Calculated properties

crystal & space group & case & theory & remark & result & observed \\
\hline
WMoTe$_{4}$ & P$\bar{6}$m2 & (0001)-plane biaxial strain: -1.5% & rev-vdW-DF2 & - & strain normal to the (0001) plane 0.748 % & - \\
HfZrSn$_{2}$Se$_{8}$ & - & sheet, -2.4% uniaxial strain along the shortest lattice vector & HSE & doubtful: the step to a band edge, which was taken from another method's bands, may not hold here & computed band gap 0.00 eV & - \\
Ti$_{3}$CN & R$\bar{3}$ & - & GGA-PBE & - & volume 11.7 Å³/atom & - \\
ZrO$_{2}$ & Pca2$_{1}$ & - & GGA-PBEsol & - & static dielectric constant 25.9 & ZrO2 (phase not stated): static permittivity 25 (approximate value) \\
Ge$_{3}$Si & R$\bar{3}$m & (0001)-plane biaxial strain: +1% & Tersoff (force field) & - & volume 22.3 Å³/atom & - \\
TiCo$_{2}$Al & P4/mmm & -2.4% [001] uniaxial strain & GGA-PBE & without LO-TO splitting & highest zone-center phonon 413 cm-1 & - \\
tetragonal HfO$_{2}$ & - & +3% [001] uniaxial strain & LDA & - & computed smallest direct gap 4.589 eV & unstrained HfO2 (monoclinic, P21/c): smallest direct gap 5.61 eV (powder, 300 K, diffuse reflectance) \\
SrIn2S4 & Cccm & - & HSE06@PBE & - & computed band gap 3.08 eV & - \\
Si7C & P-43m & +2% uniaxial strain along [001] & GGA-PBE & - & density 2.439 g/cm³; mean distance to the nearest neighbour 2.149 Å; shortest distance from Si to its first shell of neighbours 2.031 Å; longest distance from Si to its first shell of neighbours 2.348 Å; mean transverse strain -0.529 % & - \\
Mg3Cd2Zn3Se8 & Cmm2 & - & r²SCAN & - & volume 25.5 Å³/atom & - \\
cubic SrVO3 & Pm-3m & at 12 GPa & GGA-PBE & - & bulk modulus 233 GPa & - \\
CsWN$_{2}$F & P4/mmm & - & LDA & - & computed band gap 0.00 eV & - \\
ZrSn$_{3}$S$_{8}$ & R$\bar{3}$m & - & GGA-PBEsol & - & bulk modulus 40 GPa & - \\
ZrWS$_{2}$Se$_{2}$ & - & sheet & r²SCAN & doubtful & work function 5.21 eV & - \\
Pt$_{2}$Pd$_{2}$GeSi & Cm & +1.2% [010] uniaxial strain & PET-MAD-S 1.6 (machine-learned potential) & doubtful & energy relative to the unstrained cell 0.923 meV/atom; uniaxial stress, positive in tension 1.511 GPa & - \\
B$_{2}$NSb & P3m1 & - & r²SCAN & - & volume 12.1 Å³/atom & - \\